rhombohedral MgCaO$_2$ [R-3m], +2% (11-20) biaxial strain by WC => mean electron effective mass 0.36 m_e
titanium nitride (TiN) by DFT-LDA => lattice constant a 4.176 Å, density 5.641 g/cm³, mean distance to the nearest neighbour 2.088 Å, shortest distance from N to its first shell of neighbours 2.088 Å, longest distance from N to its first shell of neighbours 2.088 Å; vs expt.: a = 4.234 Å (rock salt (B1), powder, X-ray diffraction), density = 5.43 g/cm³ (face-centred cubic)
SnSiGe2 [I-42d], -3% biaxial strain in the (001) plane by DFT (PBEsol) => energy relative to the unstrained cell 17.33 meV/atom, mean in-plane stress, positive in tension -3.840 GPa
monoclinic Ge$_8$SSe$_4$Te$_3$ [Pm] by rev-vdW-DF2 => shortest distance from Ge to its first shell of neighbours 2.425 Å, longest distance from Ge to its first shell of neighbours 3.131 Å
Bi2SSeTe, free-standing 2D crystal, strained -0.75% along both in-plane axes by HSE03 (remark: doubtful) => ionization energy 6.17 eV
SbNbC$_2$, nanosheet, uniaxially strained in-plane by -1.2%, normal to a shortest lattice vector by DFT (PBE) => theoretical smallest direct gap 1.646 eV
SnYSbTe$_4$, nanosheet by revTPSS => mean electron effective mass 0.23 m_e
tetragonal Sr$_2$TiN$_2$Br$_2$ [I4/mmm] by PET-OMAD-S (machine-learned potential) => volume 19.6 Å³/atom
tetragonal RhNiAl$_2$ [P4/mmm], uniaxial strain ∥ [001]: +1.2% by DFT (PBEsol) => volume 12.5 Å³/atom
rhombohedral CaSm [R-3m] by DFT (PBE) => formation energy 0.02 eV/atom
monoclinic Ag$_2$PNS$_4$ [Cm], -0.8% (001) biaxial strain by PBE+D3(BJ) => lattice constant a 9.281 Å, lattice constant b 3.460 Å, lattice constant c 9.236 Å, density 4.368 g/cm³, mean distance to the nearest neighbour 2.034 Å, shortest distance from N to its first shell of neighbours 1.642 Å
B-niobium pentoxide [C2/c] by DFT (PBE) => lattice constant a 12.83 Å, lattice constant b 4.936 Å, lattice constant c 5.639 Å, density 5.091 g/cm³, β of the conventional cell 103.8 °; vs expt.: a = 12.73 Å (crystal structure determination, on the paper's own axes), density = 5.29 g/cm³ (B, X-ray)
rhombohedral Zn$_2$SnGeO$_6$ [R3] by MACE-MPA-0 (machine-learned potential) => volume 11.1 Å³/atom
ThAu2Al2 [P4/nmm], -0.75% biaxial strain in the (110) plane by r2SCAN meta-GGA => density of states within about 0.2 eV of the Fermi level 0.364 states/eV per atom, energy relative to the unstrained cell 1.444 meV/atom, mean in-plane stress, positive in tension -1.487 GPa
tetragonal tantalum arsenide (TaAs) [I4$_1$md], +1.6% (001) biaxial strain by r2SCAN meta-GGA => theoretical band gap 0.00 eV
TaN [P63mc] by r2SCAN meta-GGA => volume 13.0 Å³/atom; vs expt.: TaN (P6/mmm): volume = 11.28 Å³/atom (diffraction)